Calculated properties

Compound, Symmetry, System, Theory, Remark, Result, measured
Cd2Zn2S3Se, "P3m1, no. 156", +1.5% biaxial strain parallel to (0001), r²SCAN+rVV10, -, calculated electronic band gap 1.33 eV, -
CdAg6Cl8, "Fm-3m, no. 225", -, PET-OMat-S (machine-learned potential), without LO-TO splitting, ω_max(Γ) 207 cm⁻¹, -
AlN, -, uniaxial strain ε = -1.6% along [0001], MEAM (force field), -, strain energy 1.961 meV atom⁻¹; uniaxial stress σ (positive in tension) -3.639 GPa, -
ZrTiSiGe, "Pmm2, no. 25", -, RPBE, doubtful: it includes the strain energy of another functional's geometry, heat of formation -0.49 eV atom⁻¹, -
Pb3SiS8, R-3m, "+1.6% biaxial strain in the (0001) plane, other dimensions held", PBEsol, -, density of states within about 0.4 eV of the Fermi energy 0.314 states/eV per atom, -
Sn2GeSiO8, "Pmmm, no. 47", -, rigid-ion Morse (force field), without LO-TO splitting, ω_max(Γ) 964 cm⁻¹, -
YAlO3, Cc, -, PBE, -, crystal density 3.607 g/cc; mean nearest-neighbor separation 1.840 angstrom; lattice parameter along the a axis 9.990 angstrom; b 5.694 angstrom; unit-cell parameter c 5.598 angstrom; β (conventional cell) 108.6 deg, "YAlO3 (Pnma): density 5.37 g/cm³ (298 K, Ce-activated)"
Sn4SiGe3, Cm, -3% biaxial strain in the (001) plane, PBEsol, -, lattice parameter along the a axis 15.46 angstrom; b 4.148 angstrom; unit-cell parameter c 7.493 angstrom; crystal density 5.535 g/cc; mean nearest-neighbor separation 2.524 angstrom; d_min(Si–first shell) 2.427 angstrom, -
KLaZr2Se6, "P4/mmm, no. 123", -, HSE06, "doubtful: the step to a band edge, which was taken from another method's bands, may not hold here", calculated electronic band gap 0.44 eV, -
HfWGa6, "C2/m, no. 12", -, PBE, -, crystal density 9.886 g/cc; mean nearest-neighbor separation 2.709 angstrom; lattice parameter along the a axis 9.609 angstrom; b 3.864 angstrom; unit-cell parameter c 7.695 angstrom; β (conventional cell) 113.4 deg, -
PbSnO2, -, "2D form, uniaxial strain ε_yy = +0.5%, y in-plane and ⊥ shortest lattice vector", MS2, -, E_vac − E_VBM 4.81 eV, -
Bi2TiFeO6, "Amm2, no. 38", -, rVV10+U, -, magnetic moment 0.40 μ_B/atom, -
cubic K2SiF6, Fm-3m, -, PBE, doubtful, lowest optical-branch frequency at the BZ center (negative for an imaginary mode) 26.23 cm⁻¹, -
wurtzite CdSe, P63mc, -, rev-vdW-DF2, -, lowest optical-branch frequency at the BZ center (negative for an imaginary mode) 38.86 cm⁻¹, -
K2TaNbO6, Pmm2, -, r2SCAN, doubtful: the cell's symmetry or starting geometry may have kept it from a lower structure, calculated minimum direct band gap 2.495 eV, -
Mo4SSe7, Cm, -, GFN1-xTB (tight binding), doubtful: it relaxed to a cell whose proportions differ from the given one's by over 8%, hole effective mass (harmonic mean over directions) 1.243 m₀, -
CuZn5O6, "P-4m2, no. 115", -, SevenNet-l3i5 (machine-learned potential), -, heat of formation -1.24 eV atom⁻¹, -
cubic perovskite RbPbBr3, -, pressurized to 6 GPa, PBE, -, hole effective mass (harmonic mean over directions) 0.070 m₀, -
Ca2Cu6P5, "I4/mmm, no. 139", -2% biaxial strain parallel to (001), PET-OMat-S (machine-learned potential), -, strain energy 5.381 meV atom⁻¹; mean in-plane stress σ_∥ (positive = tensile) -2.940 GPa, -
Ba2FeNbO6, "P4/mmm, no. 123", -, PBE, -, density of states within about 0.2 eV of the Fermi energy 0.241 states/eV per atom; spin polarisation of the electronic states near the Fermi level -51.41 %; largest local spin magnetic moment μ_spin 3.551 μB, -
α-PbO2-type SnO2, Pbcn, at 6 GPa, B3LYP, -, calculated electronic band gap 3.71 eV, "SnO2 (Pbcn): band gap 3.74 eV (film, optical transmission)"
Co2ZrSi2, "I4/mmm, no. 139", -3% biaxial strain parallel to (001), PET-OMAD-S (machine-learned potential), -, atomic volume 12.7 A^3/atom, -
Cd2Hg2Se3Te, "Pm, no. 6", -, MACE-MPA-0 (machine-learned potential), without LO-TO splitting, ω_max(Γ) 156 cm⁻¹, -
TiIrSi, "Pnma, no. 62", uniaxial strain ε = +3.6% along [010], PBEsol, -, density of states within about 0.4 eV of the Fermi energy 0.658 states/eV per atom; strain energy 13.21 meV atom⁻¹; uniaxial stress σ (positive in tension) 8.397 GPa, -
Cr3C2N, "P-62m, no. 189", +0.8% biaxial strain parallel to (0001), PBE, doubtful, out-of-plane strain normal to (0001) -0.324 %, -
t-ZrO2, -, uniaxial strain ε = -1.5% along [110], PBE, -, calculated minimum direct band gap 4.137 eV, "ZrO2 (tetragonal, P42/nmc): smallest direct gap 5.87 eV (film, nanostructure, 5 nm layers in Al2O3 nanolaminate, Al2O3 absorption subtracted, optical transmission and reflection)"
HfTiZr2O8, "I-42m, no. 121", +2.25% biaxial strain parallel to (001), PBEsol, -, lowest optical-branch frequency at the BZ center (negative for an imaginary mode) 82.26 cm⁻¹; mean clamped-ion dielectric constant 5.708; n_∞ (orientational average) 2.389; n_e − n_o -0.187, -
CdHfO3, Pm-3m, -, MS2, doubtful, density of states within about 0.2 eV of the Fermi energy 0.044 states/eV per atom, -
ordered HfS0.5Se1.5, "P3m1, no. 156", uniaxial strain ε = +1.2% along [11-20], PBE+D3(BJ), doubtful, electron band mass 0.44 m₀, -
InGa2ScN4, "P3m1, no. 156", -, PBE, -, crystal density 5.435 g/cc; mean nearest-neighbor separation 2.026 angstrom; lattice parameter along the a axis 3.384 angstrom; unit-cell parameter c 10.94 angstrom; mean distance between the scandium site and the 4 closest atoms 2.075 angstrom, -
Pb2ZrHfO6, P4/mmm, -, SevenNet-0 (machine-learned potential), without LO-TO splitting, ω_max(Γ) 785 cm⁻¹, -
GdCo8Zn3, "R3m, no. 160", -, PBE+U, -, heat of formation 0.02 eV atom⁻¹, -